LiMgPtSn (F-43m): calculated and measured properties

Lattice constant a: expt.: 6.368 Å (powder X-ray diffraction); 6.397 Å (diffraction) | calculated: DFT (r2SCAN) 6.433 Å; DFT (PBEsol) 6.415 Å
Volume: expt.: 16.36 Å³/atom (diffraction) | calculated: optB88-vdW 17.34 Å³/atom; PET-OMat-S (machine-learned potential) 17.04 Å³/atom; PET-MAD-S 1.6 (machine-learned potential) 16.64 Å³/atom; hybrid DFT (HSE06) 16.63 Å³/atom; DFT (r2SCAN) 16.68 Å³/atom; WC 16.63 Å³/atom; SevenNet-l3i5 (machine-learned potential) 17.15 Å³/atom; DFT (PBEsol) 16.5 Å³/atom; DFT-LDA 16 Å³/atom; vdW-DF-cx 17.06 Å³/atom; PET-OMAD-S (machine-learned potential) 16.49 Å³/atom; revTPSS 16.5 Å³/atom; DFT (PBE) 17.14 Å³/atom; OFR2 16.43 Å³/atom